Computed values

Al2CoCu (No. 123) by BLYP (remark: doubtful: it includes the strain energy of another functional's geometry) -> formation energy -0.39 eV/atom
GaN5Sc4 (No. 12) by PBE -> transverse elastic wave velocity in the polycrystal 5.196 km s⁻¹, Debye temperature Θ_D from the average sound velocity 766.5 K
Cd5HgZn2Se8 (P3m1) by Stillinger-Weber (force field) (remark: without LO-TO splitting) -> top zone-centre optical mode 314 cm⁻¹
PtCu (P4/mmm), at 12 GPa by MEAM (force field) -> volume 12.7 Å^3/atom
AlAsIn4Sb4 (No. 166) by PET-OMAD-S (machine-learned potential) -> arithmetic mean of the Voigt and Reuss shear moduli 18.80 GPa, Young's modulus (Voigt–Reuss–Hill average) 50.67 GPa, c11 81.49 GPa, c12 33.46 GPa, c13 49.41 GPa, c33 70.60 GPa
Zr2S3Te (Pmn21), on the lattice of Mo2S3Te by r2SCAN+rVV10 (remark: doubtful) -> density of electronic states g(E) within roughly 0.4 eV on either side of the Fermi level 0.543 states/eV per atom
LaMn9Si2 (No. 141) by PBE -> a 9.935 Å, lattice parameter c 6.348 Å
calcite-type AlBO3 (R-3c), -3% biaxial strain in the (0001) plane by PBEsol -> a 4.343 Å, lattice parameter c 13.98 Å, mass per unit volume 3.744 g cm⁻³, nearest-neighbor distance averaged over all atoms 1.472 Å, min. Al–1NN distance 1.891 Å, longest Al–neighbour distance in the first coordination sphere 1.891 Å; vs experiment: unstrained AlBO3 (R-3c): a = 4.464, c = 13.745 Å (diffraction)
HfSe4Zr, atomically thin sheet, +3% uniaxial strain along the shortest lattice vector by LDA -> a 3.806 Å, b 6.344 Å, nearest-neighbor distance averaged over all atoms 2.635 Å, separation of the outermost nuclei along the surface normal 3.091 Å, min. Se–1NN distance 2.625 Å, longest Se–neighbour distance in the first coordination sphere 2.667 Å
BaCaZr2O6 (Amm2) by SevenNet-0 (machine-learned potential) (remark: without LO-TO splitting) -> top zone-centre optical mode 745 cm⁻¹
YSeH (P-6m2), +1% biaxial strain in the (0001) plane by PET-OMat-S (machine-learned potential) -> strain-induced change in total energy 2.214 meV per atom, mean in-plane normal stress in the tension-positive convention 2.087 GPa
O9Sr4V2 (No. 176) by PBE+U -> maximum atom-resolved spin moment 0.000 μ_B
ZrTi2O6 (C222), at 1.5 GPa by rigid-ion Morse (force field) -> volume 21.4 Å^3/atom
lanthanum yttrium sulfide (No. 156), ε_[11-20] = -0.5%, uniaxial by PBEsol (remark: without LO-TO splitting) -> top zone-centre optical mode 290 cm⁻¹
YB3O6 (Ibam), +2.4% biaxial strain in the (100) plane by PET-OMat-S (machine-learned potential) -> volume 10.3 Å^3/atom
Ge2SiSn (No. 115), -1% equibiaxial strain in (001) by LDA -> volume 24.2 Å^3/atom
CGePbSn (No. 156) by PBEsol -> formation energy 0.74 eV/atom
Cl4MgMn, atomically thin sheet by PW91 -> total magnetic moment per atom 0.83 μ_B/atom
CHfSeZr (No. 160), +2.4% biaxial strain parallel to (0001), zero out-of-plane strain by PBEsol (remark: doubtful) -> mean magnitude of the group velocity on the Fermi surface 5.102 10⁵ m/s
Cu2MgSiTe4 (No. 82) by PET-OMat-S (machine-learned potential) -> volume 28.4 Å^3/atom
zirconium monosulfide (No. 129), +2% biaxial strain parallel to (100), zero out-of-plane strain by r²SCAN -> density of electronic states g(E) within roughly 0.2 eV on either side of the Fermi level 0.630 states/eV per atom, mean magnitude of the group velocity on the Fermi surface 5.093 10⁵ m/s, strain-induced change in total energy 9.981 meV per atom, mean in-plane normal stress in the tension-positive convention 4.285 GPa
B3NP2 (Imm2) by PBEsol -> volume 9.5 Å^3/atom
CrMo2N4Ti (No. 10) by r²SCAN -> total magnetic moment per atom 0.00 μ_B/atom
Cr2CuSe4 (No. 227) by LDA -> volume 18.4 Å^3/atom; vs experiment: volume 19.72 Å³/atom (293 K, diffraction)
BaNiS2 (P4/nmm), -1% uniaxial strain along [001] by PET-MAD-S 1.6 (machine-learned potential) -> volume 21.5 Å^3/atom; vs experiment: unstrained BaNiS2 (P4/nmm): volume 21.82 Å³/atom (diffraction)
cubic STO (No. 221), ε_[001] = -2%, uniaxial by HSE06 -> calculated band gap E_g 3.26 eV; vs experiment: unstrained SrTiO3 (cubic perovskite, Pm-3m): band gap 3.2 eV
C2Mo3P (No. 155) by PBE -> density of electronic states g(E) within roughly 0.2 eV on either side of the Fermi level 0.292 states/eV per atom
Mo2S3Se, atomically thin sheet, in-plane ε_xx = ε_yy = -2.4% by Stillinger-Weber (force field) -> strain-induced change in total energy 14.55 meV per atom, mean in-plane stress (σ_xx + σ_yy)/2 (negative in compression) -3.552 N/m
AgBr2Cu (No. 160), ε_[0001] = -2%, uniaxial by GFN1-xTB (tight binding) -> volume 27.6 Å^3/atom
CuFeO7P2 (No. 5) by PBEsol -> avg. NN distance at the P site (4 neighbors) 1.549 Å
AgGaSeTe, atomically thin sheet by rSCAN -> density of electronic states g(E) within roughly 0.2 eV on either side of the Fermi level 0.628 states/eV per atom
germanium(IV) bromide (No. 215) by HSE06@PBE -> calculated minimum direct band gap 3.571 eV